Within DFT-LDA, orthorhombic InGaN2 (No. 33) is found to have a calculated band gap of 0.78 eV. Experiment gives In0.5Ga0.5N (alloy, wurtzite, P63mc) a band gap of 1.75 eV (film, 295 K, optical absorption).
RbAgZnSb4 (F222) was studied in r²SCAN+rVV10, where its formation energy equals -0.13 eV per atom.
hexagonal LiTaO2 (No. 194) was studied in r2SCAN meta-GGA, where its share of the lattice thermal conductivity that is tunnelling between modes at 300 K by the Boltzmann equation in r2SCAN equals 0.0 %, its ratio of the best direction's lattice thermal conductivity to the worst's at 300 K by the Boltzmann equation in r2SCAN equals 4.46, its lattice thermal conductivity in its worst direction at 300 K by the Boltzmann equation in r2SCAN equals 8.23 W/(m K), its mean width of the phonons, as a share of their frequency, at 300 K by the Boltzmann equation in r2SCAN equals 1.7 %, its lattice thermal conductivity in its best direction at 300 K by the Boltzmann equation in r2SCAN equals 36.74 W/(m K) and its free path beyond which half of the heat is carried at 300 K by the Boltzmann equation in r2SCAN equals 43.3 nm.
tetragonal BeAl2S4 (No. 82) was studied in HSE06 hybrid DFT, where its electronic permittivity equals 4.62, its lowest optical vibration at Γ equals 168 cm⁻¹, its highest vibration at Γ, with the longitudinal shift equals 598 cm⁻¹ and its mean frequency of the polar vibrations equals 346 cm⁻¹.
monoclinic RbZnVO4 (No. 14) was studied in r2SCAN meta-GGA, where its formation energy equals -2.31 eV per atom.
BaSrPt2 (Pmma) was studied in DFT (PBEsol), where its magnetic moment equals 0.00 μB per atom.
Within r²SCAN+rVV10, monoclinic RbTe4 (No. 14) is found to have a formation energy of -0.43 eV per atom.
Within r2SCAN meta-GGA, CaCuPb3 (Pm-3m) is found to have a calculated band gap of 0.00 eV.